Calculated properties

Within GGA-PBEsol, MoNi3Cu4 (P-4m2, #115) is found to have a total magnetic moment per atom of 0.00 μB/atom.
In the lab, ZrIrSi (Pnma) shows a = 6.557, b = 3.942, c = 7.413 Å (orthorhombic Co2Si-type, Pnma setting, powder X-ray diffraction, on the paper's own axes). Within r²SCAN, ZrIrSi (Pnma) is found to have a theoretical density of 10.75 g/cm³, an average nearest-neighbor distance ⟨d_NN⟩ of 2.566 angstrom, a length of lattice vector a of 6.568 angstrom, a unit-cell parameter b of 3.962 angstrom, a cell parameter along the c axis of 7.395 angstrom and a minimum Ir–neighbor distance d_min of 2.445 angstrom.
Within MACE-MPA-0 (machine-learned potential), TaPt2Ni (I4/mmm, #139) (uniaxial strain ε = +2% along [001]) is found to have a strain energy E_s of 4.575 meV per atom and a longitudinal stress in uniaxial tension (+) or compression (−) of 5.020 GPa.
Within MACE-MPA-0 (machine-learned potential), MgCd3TeSe3 (R3m, #160) is found to have an elastic tensor component C44 of 11.83 GPa, a Poisson's ratio ν_H in the Hill approximation of 0.340, a longitudinal wave velocity of the polycrystalline aggregate of 3.422 km s⁻¹, a polycrystalline transverse sound velocity of 1.686 km s⁻¹ and an elastic-constant Debye temperature T_D of 179.3 K.
La2MnIr3As4 (P-4m2) was studied in r²SCAN, where its calculated E_g equals 0.00 eV.
Within GGA-PBEsol, Co2TaSi2 (I4/mmm, #139) (-2.4% (100) biaxial strain) is found to have an atomic volume of 12.1 Å³/atom.
V5Ru2Fe (I4/mmm, #139) (uniaxial strain ε = -1% along [001]) was studied in r²SCAN, where its atomic volume equals 12.7 Å³/atom.
Within MACE-MPA-0+D3(BJ) (machine-learned potential), Ag4HgGe2O7 (Cc, #9) is found to have an atomic volume of 14.9 Å³/atom.
TiCo5 (Cm, #8) was studied in GGA-PBEsol, where its atomic volume equals 10.9 Å³/atom.
Cd5Pb3S7Te (Cm, #8) was studied in SG4, where its electron band mass equals 0.41 mₑ.
Within optPBE-vdW, RbNiF6 (R-3m) (on the lattice of RbPdF6) is found to have an electronic density of states near the Fermi level (within about 0.2 eV) of 1.070 states/eV per atom, a spin polarization ratio near the Fermi energy of -88.88 % and a maximum atom-resolved spin moment of 0.303 μB.
Within HSE, UFeSe3 (Cmcm) is found to have an electronic density of states near the Fermi level (within about 0.2 eV) of 0.212 states/eV per atom, a spin polarization ratio near the Fermi energy of 100 % and a maximum atom-resolved spin moment of 2.180 μB.
Within PBEsol+D3(BJ), C2H4S2 (Pna21, #33) is found to have an electron band mass of 2.40 mₑ.
Zn4S2SeTe (P3m1, #156) (uniaxial strain ε = +1% along [0001]) was studied in GLLB-SC, where its hole conductivity effective mass (directional harmonic mean) equals 0.312 mₑ.
Cd2Zn3S2Te3 (R3m, #160) (-2% (0001) biaxial strain) was studied in GGA-PBEsol, where its strain energy E_s equals 6.935 meV per atom and its avg. in-plane stress (+ = tension) equals -1.976 GPa.
Y2WMoSi2C (Cm, #8) (uniaxial strain ε = -2% along [001]) was studied in HSE, where its calculated E_g equals 0.00 eV.
Within MACE-MPA-0 (machine-learned potential), In2SnS4 (Cmcm) is found to have a Hill-averaged shear modulus G_H of 23.92 GPa, a Hill Young's modulus E_H of 63.12 GPa, a Poisson's ratio ν_H in the Hill approximation of 0.319, a longitudinal wave velocity of the polycrystalline aggregate of 4.259 km s⁻¹, a polycrystalline transverse sound velocity of 2.194 km s⁻¹ and an elastic-constant Debye temperature T_D of 258.1 K.
NbW8 (I4/mmm, #139) was studied in vdW-DF-cx, where its calculated E_g equals 0.00 eV.
Within r²SCAN, Ag2ScAlO4 (P2/m, #10) is found to have an atomic volume of 12.4 Å³/atom.
Within MACE-MPA-0 (machine-learned potential), Fe3Co5 (Pmmm, #47) (remark: without LO-TO splitting) is found to have a highest Γ-point phonon frequency of 267 cm⁻¹.
Experiment gives unstrained KNbO3 (R3m) a highest zone-centre phonon of 600 cm⁻¹ (A1(TO) frequency). rhombohedral perovskite potassium niobate (+1% (10-10) biaxial strain) was studied in GGA-PBEsol (remark: without LO-TO splitting), where its highest Γ-point phonon frequency equals 583 cm⁻¹.
scandium thiophosphate (P-1, #2) ((001) biaxial strain, ε_∥ = -2.25%, ε_⊥ = 0) was studied in LDA, where its electron band mass equals 0.92 mₑ.
LaInGa (P63/mmc, #194) was studied in PET-OMAD-S (machine-learned potential), where its elastic tensor component C44 equals 41.53 GPa, its Poisson's ratio ν_H in the Hill approximation equals 0.284, its longitudinal wave velocity of the polycrystalline aggregate equals 3.560 km s⁻¹, its polycrystalline transverse sound velocity equals 1.954 km s⁻¹ and its elastic-constant Debye temperature T_D equals 221.7 K.
ilmenite-type calcium stannate (+0.75% shear deformation between [0001] and [1-100]) was studied in GLLB-SC (remark: doubtful), where its hole conductivity effective mass (directional harmonic mean) equals 2.652 mₑ.